DFT results

Within DFT (PBEsol), WN (tungsten mononitride) in No. 194 ((0001) in-plane biaxial strain of -1.5%) is found to have a V/N of 9.8 Å³/atom. Experiment gives unstrained WN (P-6m2) a volume of 10.23 Å³/atom (diffraction).

HfTiN2F2 in P-4m2 was studied in rVV10, where its V/N equals 11.0 Å³/atom.

In2AlSb3 in No. 156 was studied in r2SCAN+rVV10, where its V/N equals 32.7 Å³/atom.

ScInSnSiO7 in No. 1 was studied in DFT (PBEsol), where its V/N equals 13.1 Å³/atom.

Within DFT (PBE), PtVGeSi in No. 6 is found to have a V/N of 15.4 Å³/atom.

RhCd2 in No. 123 ((001) in-plane biaxial strain of +0.8%) was studied in MACE-MPA-0 (machine-learned potential), where its V/N equals 22.1 Å³/atom.

HfTi5N6 in P2/m (-3.6% biaxial strain in the (001) plane) was studied in MS2, where its V/N equals 9.4 Å³/atom.

In2AlGaO6 in No. 8 was studied in DFT (PBEsol), where its V/N equals 12.1 Å³/atom.